Computed values

| Formula | Symmetry | Case | Method | Remark | Result | expt. |
|---|---|---|---|---|---|---|
| Cd5ZnSTe5 | P3m1 | neutral S_Te (site 2 of 5), 36-atom cell, chemical potentials of the pure elements | r2SCAN+D4 | doubtful: it includes the strain energy of another functional's geometry | energy of formation -0.12 eV | - |
| YVO4 | C2/c | Ta_Y, 1 out of 4 | r2SCANh | - | theoretical maximum gap around the Fermi energy 1.773 eV; theoretical gap between the highest occupied and lowest unoccupied levels 1.488 eV; M_tot per cell 2 μ_B; largest local magnetic moment (spin contribution) 0.928 μ_B | YVO4 (I41/amd): optical gap = 3.78 eV (at an unstated temperature, by optical absorption, on a single crystal) |
| La2ScZn | P4mm | (110) surface, d_slab = 7.5 Å | r²SCAN | - | WF 2.97 eV | - |
| Nb2V3Al | P63/mmc | (10-10) surface, d_slab = 8.4 Å | HSE06 | doubtful: it includes the strain energy of another functional's geometry | surface energy γ 2.55 J m-2 | - |
| Hf2InC MAX phase | P63/mmc | - | GGA-PBEsol | - | average DOS within approximately ±0.4 eV of the Fermi level 0.275 states/eV per atom | - |
| ScHf2Ga9 | P4/mmm | neutral Sc_i, 48-atom cell, chemical potentials of the pure elements | rev-vdW-DF2 | doubtful: it includes the strain energy of another functional's geometry | energy of formation 1.59 eV | - |
| BaV2MoO8 | C2/m | - | SevenNet-0 (machine-learned potential) | - | cell volume per atom 17.0 Å3/atom | - |
| CrPd3Cu3 | P63/m | (0001) surface, d_slab = 8.8 Å | HSE06 | not the ground state | average DOS within approximately ±0.2 eV of the Fermi level 0.337 states/eV per atom; spin polarisation in the vicinity of the Fermi level 36.54 %; largest local magnetic moment (spin contribution) 3.857 μ_B | - |
| RuIr6Ga | P4/mmm | Zn_Ga, 1 out of 4 | r²SCAN | - | length of lattice vector a 3.831 Å; cell parameter along the c axis 7.683 Å; ⟨d⟩ from the doped site to its 12 NNs 2.733 Å; relative change in volume per atom -0.106 % | - |
| Nb5VMo6Si4 | C2 | - | HSE06 | - | average DOS within approximately ±0.4 eV of the Fermi level 0.308 states/eV per atom; ΔE_mix vs. R32 V3Mo3Si2 and R32 Nb3Mo3Si2 11.83 meV per atom | - |
| Fe5Pd | P2/m | - | MACE-MPA-0 (machine-learned potential) | - | cell volume per atom 12.6 Å3/atom | - |
| In4AlP5 | I-4m2 | (100) surface, d_slab = 4.1 Å | HSEsol | - | conduction band minimum below the vacuum level 3.47 eV | - |
| In3Al3N5P | Cm | Ge_Al (site 2 of 3), 1 out of 9 | r2SCAN0 | doubtful: the k-mesh, or the interpolation on it, may be too coarse | M_tot per cell 0.000 μ_B; largest local magnetic moment (spin contribution) 0.000 μ_B | - |
| PbSe | P63/mmc | - | r²SCAN | - | cell volume per atom 29.9 Å3/atom | PbSe (Fm-3m): volume = 28.67 Å³/atom (298 K, diffraction) |
| La3Rh2NiSn3 | P-62m | (10-10) surface, d_slab = 12.9 Å | r²SCAN | - | surface energy γ 1.10 J m-2 | - |
| Hf5W | Cmmm | - | r2SCAN+SOC | - | cell volume per atom 21.1 Å3/atom | - |
| BaCuMnSe3 | Cmcm | (110) surface, d_slab = 3.8 Å | GGA-PBEsol | - | surface energy γ 0.41 J m-2 | - |
| Sr2ScPt4Zn3 | P-4m2 | neutral Zn_Sc, 40-atom cell, chemical potentials of the pure elements | r2SCAN+SOC | doubtful: it includes the strain energy of another functional's geometry | energy of formation 0.99 eV | - |
| HfSe2 | R-3m | - | PET-OMAD-S+D3(BJ) (machine-learned potential) | - | cell volume per atom 23.1 Å3/atom | - |
| SrAu10Zn2 | P-1 | neutral Zn_Au (site 2 of 6), 26 atoms per supercell | r²SCAN | - | mean radial displacement of the defect's first coordination shell (positive outward) -0.065 Å; displacement d_max of the most displaced host atom 0.146 Å | - |
| LaCuGa | P-62m | - | PET-OMAD-S (machine-learned potential) | - | elastic modulus C44 38.98 GPa; Poisson's ratio (Voigt–Reuss–Hill average) 0.271; isotropic aggregate V_P 4.134 km s⁻¹; transverse sound velocity v_t of the polycrystalline aggregate 2.316 km s⁻¹; elastic-constant Debye temperature T_D 283.1 K | - |
| ZrCo4P2 | P42/mnm | neutral Vac_Zr, 28 atoms per supercell | LDA | - | average DOS within approximately ±0.4 eV of the Fermi level 1.080 states/eV per atom; M_tot per cell 0.004 μ_B; largest local magnetic moment (spin contribution) 0.003 μ_B | - |
| CaCu8As4 | I4/m | (101) surface, 10.7 Å film | optPBE-vdW | - | WF 4.98 eV | - |
| ZrPd2Si2 | Cmc21 | - | GAM | doubtful: it includes the strain energy of another functional's geometry | heat of formation -0.80 eV per atom | - |
| HfMoN | P4/nmm | (110) surface, d_slab = 9.0 Å | MS-B86bl | doubtful: it includes the strain energy of another functional's geometry | surface energy γ 2.04 J m-2 | - |
| Au3Ag8 | - | (100)-oriented film, ~9 Å thick ({510} of the parent cubic lattice) | LDA | - | theoretical bandgap 0.00 eV | - |
| SrCaSSe | R3m | neutral Vac_S, 28 atoms per supercell | HSE06 | - | theoretical maximum gap around the Fermi energy 2.112 eV; theoretical gap between the highest occupied and lowest unoccupied levels 0.754 eV | - |
| Sc2Ga3AlN6 | C2/m | (100) surface, d_slab = 4.5 Å | r2SCAN+SOC | - | E_vac − E_VBM 3.23 eV | - |
| Ti2CoCu | Fm-3m | - | LDA | - | average DOS within approximately ±0.2 eV of the Fermi level 1.191 states/eV per atom; Fermi velocity averaged over the Fermi surface 2.496 10⁵ m/s | - |
| InGa2AlO6 | C2/c | (001) surface, d_slab = 10.4 Å | r2SCAN+rVV10 | - | E_vac − E_VBM 6.91 eV | - |
| ZnP2 | Pna21 | (100) surface, d_slab = 18.4 Å | HSE06 | - | surface energy γ 0.53 J m-2 | - |
| Y2TeSe | P63/mmc | P substituting for Se, 1 in 8 | HISS | - | average DOS within approximately ±0.4 eV of the Fermi level 0.268 states/eV per atom | - |